According to hybrid DFT (HSE06), In$_2$GeS (I-42d, #122) has a calculated E$_g$ (direct) of 0.62 eV and a bandgap calculated with spin–orbit coupling (SOC) of 0.60 eV.

According to r2SCAN+rVV10, Dion–Jacobson layered perovskite CsLaNb$_2$O$_7$ has a K$_0$ of 88 GPa.

According to DFT (r2SCAN), the (110) surface of CuBC4N4 (P-43m) has a surface energy σ of 0.3 J m⁻².

At the a photodiode's simulation (drift-diffusion, with HSE06's gap and carriers and r2SCAN+rVV10's spectrum) level, zinc-blende CdS (F-43m) shows a QE at 850 nm of 0.00 %.

At the hybrid DFT (HSE06) level, MgNb$_4$O$_{10}$ (P1, #1) shows a calculated bandgap energy of 1.3 eV.

At the DFT (r2SCAN) level, cubic perovskite SrMoO$_3$ shows an average volume per atom of 13 A^3/atom.

At the B3LYP level, CuMg2GaS4 (I-42m) shows a calculated bandgap energy of 3.2 eV.

At the Boltzmann equation in PET-MAD, on a structure that the potential relaxed and DFT didn't level, La2Sn2O7 (Fd-3m) (temperature: 300, grain: 20) shows a wave-like tunneling fraction of κ$_L$ at 300 K from the Boltzmann transport equation with a machine learning potential of 7.88 %, a relative contribution of four-phonon processes to the scattering of heat-carrying modes at 300 K, from the Boltzmann transport equation with a machine-learned potential of 8.9 %, a Λ$_{50}$ at 300 K (phonon BTE, MLIP) of 68.2 nm, a lattice contribution to the a-axis thermal conductivity at 300 K (MLFF + BTE) of 6.02 W/mK, a lattice thermal conductivity κ$_b$ at 300 K from BTE calculations with an ML potential of 6.02 W/mK and a lattice contribution to the c-axis thermal conductivity at 300 K from Boltzmann transport theory with a machine learning potential (MLP) of 6.02 W/mK.

At the DFT (r2SCAN) level, Ti$_2$Re (P-3m1, #164) shows a K$_0$ of 191 GPa.

At the DFT (r2SCAN) level, ordered NaIn$_{0.5}$Al$_{0.5}$Te$_2$ (I-4, #82) shows a calculated bandgap energy of 2.2 eV.

According to r2SCANh, of the electrons alone, at long wavelengths, AgCd$_2$AlS$_4$ (I-42m, #121) has a refractive index anisotropy (Δn) of 0.035 and a refractive index n of 2.250.

At the Meep, on r2SCAN level, Ag$_6$ZnIn$_2$ (Cmcm, #63) shows an ER of the wire-grid polarizer (WGP) at 248 nm of 11.6 dB and a wire-grid polarizer transmittance at 248 nm of 37 %.

As measured, Ni2TaGa (Fm-3m) has a volume of 13.05 Å³/atom (diffraction). According to DFT (r2SCAN), L21 Ni$_2$TaGa has an average volume per atom of 13 A^3/atom.

At the DFT (r2SCAN) level, SnV4O12 (C2) shows a total magnetic moment per atom of 0.0 μB/atom.

According to DFT (r2SCAN), NbPtSi (011) (Pnma, #62) has a surface energy σ of 2.2 J m⁻².

At the DFT (r2SCAN) level, MnInAlS$_4$ (I-4, #82) shows an average volume per atom of 23 A^3/atom.